{"compound": "RaI4", "space_group": "P-1", "method": "r2SCAN-L", "calculated largest gap near EF [eV]": 1.656, "calculated E_LUMO − E_HOMO [eV]": 1.656}
{"compound": "ordered Cd0.125Zn0.875O", "space_group": "P3m1", "system": "Ga atom occupying a Cd lattice site (Ga(Cd)), 1 of 4 replaced", "method": "r2SCAN+SOC", "remark": "doubtful", "calculated largest gap near EF [eV]": 0.673}
{"compound": "MgCdZnSe3", "space_group": "Imm2", "system": "Ga atom occupying a Zn lattice site (Ga(Zn)), 1 of 5 replaced", "method": "DFT-HSE06", "calculated largest gap near EF [eV]": 1.921, "calculated E_LUMO − E_HOMO [eV]": 0.000}
{"compound": "BeHg2Te3", "space_group": "P3m1", "system": "Ag substituting for Hg (site 2 of 4), 6.25% Ag", "method": "DFT-HSE06", "calculated largest gap near EF [eV]": 0.478, "calculated E_LUMO − E_HOMO [eV]": 0.000}
{"compound": "Cd2Zn4S3Se3", "space_group": "P3m1", "method": "DSH", "calculated largest gap near EF [eV]": 2.204, "calculated E_LUMO − E_HOMO [eV]": 2.204}
{"compound": "CsScS2", "space_group": "R-3m", "system": "Ti substituting for Sc, 1 in 7", "method": "DFT-HSE06", "remark": "doubtful", "calculated largest gap near EF [eV]": 2.019}
{"compound": "Ga2AlPAs2", "space_group": "Cm", "system": "Sb atom occupying an As lattice site (Sb(As)), 1 of 10 replaced", "method": "DFT-HSE06", "calculated largest gap near EF [eV]": 1.984, "calculated E_LUMO − E_HOMO [eV]": 1.984}
{"compound": "BeAg2SiS4", "space_group": "I-4", "system": "In atom occupying a Si lattice site (In(Si)), 1 of 5 replaced", "method": "DFT-HSE06", "calculated largest gap near EF [eV]": 3.132, "calculated E_LUMO − E_HOMO [eV]": 0.000}
{"compound": "Li2MgCdBi2", "space_group": "P-4m2", "system": "Be substituting for Mg, 1 in 4", "method": "HISS", "calculated largest gap near EF [eV]": 0.586, "calculated E_LUMO − E_HOMO [eV]": 0.586}
{"compound": "Na2CdSnCl6", "space_group": "R3", "method": "ωB97X", "calculated largest gap near EF [eV]": 8.558, "calculated E_LUMO − E_HOMO [eV]": 8.558}
{"compound": "ordered Mg0.2Zn0.8Se", "space_group": "I-4", "method": "DFT-PBEsol", "calculated largest gap near EF [eV]": 1.485, "calculated E_LUMO − E_HOMO [eV]": 1.485}
{"compound": "BeZn17Te18", "space_group": "R3m", "method": "DFT-HSE06", "calculated largest gap near EF [eV]": 2.292, "calculated E_LUMO − E_HOMO [eV]": 2.292}
{"compound": "Cs2Mn3Se4", "space_group": "Ibam", "system": "neutral native Mn interstitial (Mn(i)), 36-atom host supercell", "method": "DFT-HSE06", "remark": "not the ground state", "calculated largest gap near EF [eV]": 1.531, "calculated E_LUMO − E_HOMO [eV]": 0.393, "M_tot per cell [μB]": 63, "maximum atom-resolved spin moment [μB]": 4.574}
{"compound": "ordered In0.2Ga0.8N", "space_group": "Cm", "method": "GW (G0W0@r2SCAN)", "calculated largest gap near EF [eV]": 2.144, "calculated E_LUMO − E_HOMO [eV]": 2.144, "measured": "In0.2Ga0.8N (alloy, P63mc): band gap = 2.58 eV (film, 51 nm, band-edge photoluminescence peak)"}
{"compound": "ordered In0.75Al0.25N", "space_group": "Pmn21", "system": "neutral N-site vacancy (V(N)) (site 1 of 4), 32-atom host supercell", "method": "DFT-r2SCAN", "calculated largest gap near EF [eV]": 1.181, "calculated E_LUMO − E_HOMO [eV]": 0.000}
{"compound": "thortveitite-type Lu2Si2O7", "method": "rev-vdW-DF2", "calculated largest gap near EF [eV]": 4.623, "calculated E_LUMO − E_HOMO [eV]": 4.623, "measured": "optical gap = 7.15 eV (10 K, exciton peak in synchrotron VUV luminescence excitation)"}